Computed values

Task: estimate the WC result for orthorhombic S3SeTeZn5 (Imm2) (-1% isotropic strain within the (001) plane).
Answer: calculated lowest direct bandgap 1.268 eV

Q: What does DFT (LDA) give for In4PAs3 (Pmm2) (+3.6% biaxial strain in the (001) plane)?
A: The lowest optical phonon frequency at Γ (imaginary shown as negative) is 51.51 cm⁻¹.

Task: estimate the PET-OMAD-S+D3(BJ) (machine-learned potential) result for Tl3Ga3Se5Te (Cm).
Answer: enthalpy of formation -0.3 eV/atom

Q: What does DFT-PBEsol give for W2Nb3 (Fmmm) (+1% biaxial strain in the (001) plane)?
A: The longest W bond length in the first coordination shell is 3.236 Å and the out-of-plane strain normal to (001) is -1.133 %.

Task: estimate the HSEsol result for hexagonal AgTe (P63mc).
Answer: calculated VBM–CBM gap 0.0 eV
When AgTe (orthorhombic, Pnma) is measured, the band gap is 0.73 eV.

Task: estimate the rev-vdW-DF2 result for monoclinic Bi4GeSe8Sn (C2/m) (remark: doubtful: the gap is so narrow that the bands may be inverted).
Answer: harmonic average of the effective mass of holes over crystal directions 0.157 m_e

Q: What does MS2 give for Ti2NBr (Pmm2) (remark: doubtful: it includes the strain energy of another functional's geometry)?
A: The enthalpy of formation is -0.9 eV/atom.

Q: What does DFT (r2SCAN) give for cubic Au8S (F-43m)?
A: The a-axis length is 8.934 Å, the crystallographic density D_x is 14.98 g/cm^3, the mean nearest-neighbour distance is 2.602 Å, the smallest first-neighbour distance of gold is 2.232 Å and the longest Au bond length in the first coordination shell is 3.253 Å.

Task: estimate the PET-OMat-S (machine-learned potential) result for LaNiAg (P-62m).
Answer: enthalpy of formation -0.3 eV/atom

Task: estimate the PET-OMat-S (machine-learned potential) result for monoclinic Al3As2Ga2N3 (Cm).
Answer: B_0 83 GPa

Q: What does DFT-PBEsol give for rutile HfO2 (P42/mnm)?
A: The B_0 is 231 GPa.
Experiment gives HfO2 (PbCl2 type, Pnma) a bulk modulus of 340 GPa.

Task: estimate the PET-OMat-S (machine-learned potential) result for hexagonal GeMoTi (P-62m).
Answer: shear modulus (VRH average) 63.35 GPa, VRH-averaged elastic modulus E 168.9 GPa, C11 266.1 GPa, C12 152.3 GPa, C13 122.8 GPa and C33 212.1 GPa

Task: estimate the DFT-PBEsol result for orthorhombic FMnN (Pmn21).
Answer: N(E) within ~0.4 eV of E_F 0.539 states/eV per atom, spin polarisation in the vicinity of the Fermi level -33.27 % and highest spin moment of any atom 2.917 μB

Task: estimate the MACE-MPA-0 (machine-learned potential) result for trigonal HgS3SeZn3 (P3m1).
Answer: lowest optical phonon frequency at Γ (imaginary shown as negative) 33.35 cm⁻¹

Task: estimate the DFT-PBEsol result for BaAl4 (I4/mmm).
Answer: N(E) within ~0.2 eV of E_F 0.268 states/eV per atom

Task: estimate the DFT-PBEsol result for orthorhombic F2MoO4Zr (Pmmm).
Answer: N(E) within ~0.2 eV of E_F 0.238 states/eV per atom

Q: What does PET-OMat-S (machine-learned potential) give for Ta2Nb2CN3 (P3m1) (+1% biaxial strain in the (0001) plane)?
A: The E_strain is 4.133 meV atom⁻¹ and the average in-plane stress (σ_xx + σ_yy)/2 (tensile > 0) is 6.029 GPa.

Q: What does DFT-PBEsol give for LaTeCl (P4/nmm) (-3.6% uniaxial strain along [110])?
A: The atomic volume is 27 Å3/atom.

Task: estimate the BLYP result for Pb3Ti2SnO9 (Cm) (remark: without LO-TO splitting).
Answer: highest Γ-point phonon frequency 795 cm⁻¹

Task: estimate the MACE-MPA-0 (machine-learned potential) result for Cu2CdSnO4 (P-3m1) (+1% biaxial strain in the (10-10) plane, other dimensions held).
Answer: E_strain 2.388 meV atom⁻¹ and average in-plane stress (σ_xx + σ_yy)/2 (tensile > 0) 2.474 GPa

Task: estimate the DFT-PBEsol result for monoclinic CoMg6Ni2 (P2) (+1% isotropic strain within the (001) plane).
Answer: atomic volume 17 Å3/atom

Task: estimate the DFT-PBEsol result for CdZn2S3 (P3m1) (+1.2% biaxial strain in the (0001) plane).
Answer: calculated VBM–CBM gap 1.3 eV

Task: estimate the DFT-PBE result for orthorhombic Ba2Ge (Pnma).
Answer: atomic volume 40 Å3/atom
As measured, it has a volume of 38.42 Å³/atom (diffraction).

Q: What does DFT (r2SCAN) give for tetragonal ordered Ga0.8Al0.2P (I-4m2)?
A: The calculated VBM–CBM gap is 1.9 eV.

Q: What does PET-OMat-S (machine-learned potential) give for tetragonal Ba2FeO6Ta (P4/mmm) (remark: not the ground state)?
A: The B_0 is 142 GPa.

Q: What does hybrid DFT (HSE06) give for In8P3As5 (Pm) (Pm order with 33% unlike pairs)?
A: The calculated lowest direct bandgap is 0.701 eV.

Task: estimate the rev-vdW-DF2 result for ZrVTi2Si4 (Pmm2).
Answer: calculated VBM–CBM gap 0.0 eV

Q: What does DFT-PBE give for Ti4InAlO2 (P-6m2) (+0.8% biaxial strain in the (10-10) plane)?
A: The atomic volume is 14 Å3/atom.

Task: estimate the PET-OMat-S (machine-learned potential) result for SrPbCrNbO6 (F-43m) (-1.5% biaxial strain in the (001) plane).
Answer: atomic volume 13 Å3/atom

Q: What does DFT (LDA) give for cubic InLi2Pb (Fm-3m) (remark: doubtful)?
A: The N(E) within ~0.2 eV of E_F is 0.403 states/eV per atom and the mean magnitude of the group velocity on the Fermi surface is 10.30 10⁵ m/s.

Q: What does PET-OMat-S (machine-learned potential) give for cubic PtSiV (F-43m)?
A: The B_0 is 160 GPa.

Task: estimate the DFT-PBE result for a 2D sheet of BiGeSbTe4 (+3% uniaxial strain along the shortest lattice vector).
Answer: E_strain 4.796 meV atom⁻¹ and 2D uniaxial stress σ (positive in tension) 2.267 N/m